CaZn2Ge2 (I4/mmm); r²SCAN; mean atomic volume 19.2 A^3/atom; vs experiment: volume = 19.23 Å³/atom (diffraction)
HfP2 (P4/nmm); r²SCAN; mean atomic volume 16.4 A^3/atom
Sc2Cr4Ga3C3 (C2/c); r²SCAN; E_form -0.42 eV/atom
Na2CuHgCl6 (P1); r2SCAN+rVV10 shifted to the HSE06 gap; long-wavelength refractive index 1.84; high-frequency dielectric constant 3.39; n(589 nm) 1.92; double refraction at long wavelengths 0.111; Δn at 589 nm 0.145; direct-transition absorption onset at α = 1 × 10⁴ cm⁻¹ 2.74 eV